spinel cadmium indate | SOGGA11 | volume: 15 Å³/atom; vs measured: volume 13.75 Å³/atom (diffraction)
RbBaP in P6$_{3}$/mmc | AM05 | hole mass (harmonic mean over directions): 0.209 m_e
Pt$_{3}$Te$_{2}$ in R32 | hybrid DFT (HSE06) | elastic constant C33: 188.1 GPa | elastic constant C44: 38.56 GPa | Poisson's ratio (Hill average): 0.339 | longitudinal speed of sound in a polycrystal: 3.609 km/s | transverse speed of sound in a polycrystal: 1.781 km/s | elastic Debye temperature: 215.6 K
chlorine in Cmce | BLYP+D3 (remark: without LO-TO splitting) | top optical phonon: 437 cm-1; vs measured: highest zone-centre phonon 539 cm⁻¹ (Raman spectroscopy)
Ta$_{3}$WN$_{4}$ in P-6m2 | PET-OMat-S (machine-learned potential) | volume: 11 Å³/atom
AgHg$_{2}$BTe$_{4}$ in I-4 | DFT (PBEsol) | bulk modulus: 52 GPa
CuAgCoBr$_{4}$ in I-4, under uniaxial strain of +1.5% in the [110] direction | LDA+U | net moment: 0.4 μB/atom
CsK$_{2}$I$_{3}$ in P-3m1 | WC | volume: 47 Å³/atom
SnCSi in Imm2, biaxially strained by +2.4% in the (001) plane | hybrid DFT (HSE06) | density of states within about 0.2 eV of the Fermi level: 0.090 states/eV per atom | energy relative to the unstrained cell: 10.36 meV/atom | mean in-plane stress, positive in tension: 3.947 GPa
Li$_{2}$CdGeS$_{2}$Se$_{2}$ in C2 | DFT (r2SCAN) | lowest optical phonon at the zone centre (negative if imaginary): 66.35 cm⁻¹ | mean electronic relative permittivity: 5.143 | long-wavelength refractive index (mean over directions): 2.268
SrTa$_{2}$S$_{5}$O in Cm | DFT (PBEsol) (remark: without LO-TO splitting) | top optical phonon: 553 cm-1
Al$_{4}$BAs$_{3}$Sb$_{2}$ in Cm | DFT (PBEsol) | mean electron mass: 0.28 m_e
SrLaCu2P2 in P-3m1, on the lattice of SrLaPt2P2 | DFT (r2SCAN) | theoretical band gap: 0.0 eV
ordered LuCl$_{1.5}$I$_{1.5}$ in P-6 | DFT (r2SCAN) | elastic constant C33: 93.10 GPa | elastic constant C44: 8.57 GPa | Poisson's ratio (Hill average): 0.224
Heusler Co2MnGa in Fm-3m, +1% biaxial strain in the (111) plane | DFT (r2SCAN) | lowest optical phonon at the zone centre (negative if imaginary): 214.9 cm⁻¹
RhNi$_{3}$ in I4/mmm, with the lattice vectors of CoNi$_{3}$ | DFT (PBEsol) | theoretical band gap: 0.0 eV